hafnium molybdenum germanide (HfMoGe) [No. 62], +1.5% uniaxial strain along [010] / PBEsol / cell volume per atom: 16.8 Å^3/atom
Eu2CdBi2 [Cmc21] / PET-OMat-S (machine-learned potential) / cell volume per atom: 34.1 Å^3/atom
MgSn3 [I4/mmm] / HSE06 / cell volume per atom: 25.6 Å^3/atom
indium monoantimonide-IV [No. 63], +2.4% uniaxial strain along [001] / HSE06 / cell volume per atom: 28.4 Å^3/atom [experiment: unstrained InSb (F-43m): volume 33.98 Å³/atom (diffraction)]
cesium magnesium rhodium chloride (CsMgRhCl₆) [No. 149] / BEEF-vdW / cell volume per atom: 31.3 Å^3/atom
CaMgGe₂Al [No. 119] / r2SCAN / cell volume per atom: 21.1 Å^3/atom
Ba₂GeSe₄ [No. 40] / r2SCAN / cell volume per atom: 32.9 Å^3/atom [experiment: Ba2GeSe4 (P21/m): volume 30.72 Å³/atom (diffraction)]
Hf2ZrGa3 [Cmmm] / OFR2 / cell volume per atom: 17.8 Å^3/atom
zirconium tungsten silicide (ZrW₂Si₂) [No. 127] / BEEF-vdW / cell volume per atom: 15.9 Å^3/atom
Ta-Ir-Rh-Al compound TaIrRhAl [No. 160] / HSE06 / cell volume per atom: 14.9 Å^3/atom
Cu3AsTe2Se2 [C2] / HSEsol+SOC / cell volume per atom: 23.2 Å^3/atom
AlB₃N₄ [No. 215], at 8 GPa / r2SCAN / cell volume per atom: 6.8 Å^3/atom
Ta-Mo compound TaMo₇ [No. 65] / r²SCAN+D3(BJ)-ATM / cell volume per atom: 15.8 Å^3/atom
Lu-Ag-Zn compound LuAgZn₂ [No. 225] / PBEsol / cell volume per atom: 17.0 Å^3/atom
HgCdS2 [Cm] / BEEF-vdW / cell volume per atom: 27.2 Å^3/atom
half-Heusler NbIrGe [No. 216] / r2SCAN / cell volume per atom: 17.9 Å^3/atom [experiment: NbIrGe (Pnma): volume 15.52 Å³/atom (diffraction)]
lithium tetraselenophosphate [No. 31] / PET-MAD-S 1.6 (machine-learned potential) / cell volume per atom: 23.1 Å^3/atom
Zr2Ir [I4/mmm] / PET-MAD-S 1.6 (machine-learned potential) / cell volume per atom: 19.5 Å^3/atom
Hf-Ti-Ag-Al compound HfTiAg₄Al₂ [No. 187] / r2SCAN / cell volume per atom: 17.7 Å^3/atom
Ba2SrSc [F-43m] / HISS+SOC / cell volume per atom: 48.7 Å^3/atom
Hf-Zr-Mo-Zn compound HfZrMoZn [No. 99] / r2SCAN / cell volume per atom: 18.4 Å^3/atom
MgHgGe₂As₄ [No. 82] / r²SCANh / cell volume per atom: 24.8 Å^3/atom
In2GaN3 [P-3m1] / r2SCAN / cell volume per atom: 11.6 Å^3/atom
Mg₄ZnS₄Te [No. 82] / r2SCAN / cell volume per atom: 23.8 Å^3/atom